Simulation summary

[r²SCAN] BaAlGa (P-6m2, No. 187): enthalpy of formation = -0.44 eV/atom
[r²SCAN] Pb3HfTi2O9 (Cmmm, No. 65): largest O–ligand distance in the first coordination shell = 2.074 Å
[r²SCAN] tetragonal ZrOS, -1% uniaxial strain along [110]: ΔE vs. the undeformed cell = 1.154 meV per atom, tension-positive uniaxial stress = -2.720 GPa
[r²SCAN] HfTi2VSi4 (Pmm2, No. 25), at 2 GPa: largest Ti–ligand distance in the first coordination shell = 3.261 Å, relative volume change = -1.498 %
[PBEsol] ordered Sc0.6Ga0.4N (C2/m, No. 12), -0.75% biaxial strain in the (001) plane: cell volume per atom = 10.5 Å³/atom
[PBE] β-Ge3N4, +0.8% uniaxial strain along [0001] (remark: without LO-TO splitting): highest phonon wavenumber at q = 0 (without LO–TO splitting) = 861 1/cm [experimental value: unstrained Ge3N4 (Fd-3m): highest zone-centre phonon = 856 cm⁻¹ (powder, Raman spectroscopy)]
[PBEsol] In2GaAl3P6 (P-4m2, No. 115), -1% biaxial strain in the (110) plane (remark: doubtful): CBM effective mass = 0.34 m_e
[vdW-DF-C09] Al2Zr2O7 (C2/m): computed minimum direct band gap = 3.354 eV